We ran PBEsol on fluorite-type Al2Cu and found that its density of states within about 0.4 eV of the Fermi energy is 0.277 states/eV per atom.
When LiSi2N3 (Cmc21) is calculated with HSE06, the calculated band gap E_g is 6.54 eV. When it is measured, the optical gap is 6.4 eV (the energy of exciton creation, at an unstated temperature, by diffuse reflectance).
When a substitutional chlorine impurity at the oxygen site (Cl_O) (next to 1 Al and 2 Ga) in GaAlO3 (Cm) (substituted fraction x = 1/18) is calculated with PBE, the ΔE_sub is 5.50 eV.
When a substitutional zinc impurity at the thallium site (Zn_Tl) (next to 6 Br) in Tl3ClBr2 (P-6m2) (ε_biaxial = -2.4%, strain plane (0001) in the ordered-cell basis, doping level 1/12) is calculated with PBE, the lattice parameter a is 4.477 Å, the unit cell dimension c is 12.69 Å, the ⟨d⟩ from the doped site to its 6 NNs is 2.979 Å and the relative change in volume per atom is 1.281 %.
We ran vdW-DF-cx on the (001) surface of HfO2 (Pbca) (15.1 Å slab) and found that its ionization potential (IP) is 7.13 eV.
We ran PBEsol on YScN2 (P4/mmm) and found that its mean atomic volume is 12.8 Å³ per atom.
When the (110) surface of GeCo (Pm-3m) (10.4 Å slab) is calculated with PBE, the specific surface energy is 0.60 J/m².
When the (010) surface of orthorhombic Cu2GeSe3 (Imm2) (11.9 Å film) is calculated with PBE (remark: doubtful), the density of states within about 0.2 eV of the Fermi energy is 0.155 states/eV per atom.
When the (110) surface of TaP (I4_1md) (4.7 Å slab) is calculated with LAK (remark: doubtful: it includes the strain energy of another functional's geometry), the specific surface energy is 1.91 J/m².
When InAl2P2As (P3m1) is calculated with LDA, the electron effective mass is 0.34 mₑ.
We ran PBEsol on ordered In0.2Al0.8P0.6As0.4 (Imm2) and found that its aggregate compressional wave velocity V_P is 6.126 km/s, its transverse acoustic velocity v_T in polycrystalline form is 3.388 km/s and its Debye temperature (elastic) is 399.1 K.
When the (010) surface of orthorhombic LaTaO4 (22.5 Å slab) is calculated with PBE, the calculated band gap E_g is 3.35 eV.
When a sheet of Sn3S5Se (R3) (layer count 1) is calculated with PBE (remark: doubtful), the ionization potential (IP) is 6.64 eV.
We ran r2SCAN on a sheet of WMoO6 (Pmn21) (2 layers) and found that its hole effective mass (harmonic mean over directions) is 1.166 mₑ.
When a sheet of SnSb2S2Te2 (under -0.5% of biaxial strain in its plane) is calculated with PBEsol, the lattice parameter a is 4.096 Å and the vertical distance between the top and bottom atoms is 10.14 Å.
When Pb2MoO5 (C2/m) is calculated with PBE, the lattice parameter a is 14.38 Å, the b lattice parameter is 5.940 Å, the unit cell dimension c is 7.511 Å, the density is 6.593 g/cm^3, the ⟨d_NN⟩ is 1.992 Å and the angle β between the conventional lattice vectors a and c is 112.0 deg. As measured, it has a = 14.222, b = 5.785, c = 7.326 Å (single crystal, single-crystal X-ray diffraction, on the paper's own axes) and a density of 7.1 g/cm³ (single crystal).
When the (110) surface of zircon-type YAsO4 (10.0 Å slab) is calculated with r2SCAN, the ionization potential (IP) is 7.94 eV.
We ran vdW-DF on Sn7S2Se5 (C2/m) and found that its E_form is -0.52 eV/atom.
We ran vdW-DF-cx on NbW2V3C3 (R3) and found that its density of states within about 0.4 eV of the Fermi energy is 0.481 states/eV per atom and its alloy formation enthalpy from the P3m1 parent compounds NbVC and WVC is -10.58 meV per atom.
We ran r²SCAN+rVV10 on a sheet of V2CO2 (I-4m2) (layer count 3) (remark: doubtful) and found that its WF is 5.62 eV.
When the (11-20) surface of ordered Cs0.5Na0.5F (R-3m) (3.8 Å slab) is calculated with PBE, the ionization potential (IP) is 5.68 eV.
We ran RPBE on ZrO2 (P42/nmc) and found that its mean atomic volume is 11.9 Å³ per atom. When it is measured, the volume is 11.16 Å³/atom (diffraction).
When the (001) surface of fcc Au (10.2 Å slab) is calculated with PBE+D3, the calculated band gap E_g is 0.00 eV. As measured, bulk Au (Fm-3m) has a band gap of 0 eV (a metal, no gap).
When a neutral germanium-on-palladium antisite defect (Ge_Pd) in Heusler LiPd2Ge (32-atom supercell) is calculated with rSCAN, the density of states within about 0.4 eV of the Fermi energy is 0.344 states/eV per atom.
When the (100) surface of PtPdGe2 (Pmn21) (3.6 Å film) is calculated with MACE-MPA-0 (machine-learned potential), the specific surface energy is 0.77 J/m².
When TiSi2C3 (P63mc) is calculated with PBE, the second-order elastic constant C13 is 84.36 GPa, the second-order elastic constant C33 is 406.9 GPa, the second-order elastic constant C44 is 44.87 GPa and the Voigt-Reuss-Hill Poisson ratio ν_VRH is 0.295.
When the (111) surface of fluorite-type PtSn2 (15.1 Å slab) is calculated with PBE, the density of states within about 0.2 eV of the Fermi energy is 0.482 states/eV per atom.
When a sheet of InSb3Se3TeS2 is calculated with PBEsol (remark: doubtful), the CBM depth below vacuum is 4.69 eV.
When a neutral germanium vacancy (V_Ge) (site 6 of 11) in Ge11Si (P3m1) (supercell size: 48 atoms, chemical potential limit: Si-rich) is calculated with PBE, the energy of formation is 2.88 eV.
When the (11-20) surface of Pb2CGe (R3m) (4.0 Å slab) is calculated with PBEsol, the ⟨d_NN⟩ is 2.333 Å, the z_max − z_min of the slab's atomic positions is 3.278 Å and the minimum interatomic distance is 2.190 Å.
We ran PBEsol on the (0001) surface of omega-phase Zr (14.5 Å slab) and found that its WF is 3.50 eV. In the lab, Zr (phase not stated) shows a work function of 4.12 eV (thermal work function, thermionic).
When the (11-20) surface of ordered Zr0.25Ti0.75N (R-3m) (4.6 Å slab) is calculated with PBE, the specific surface energy is 2.67 J/m².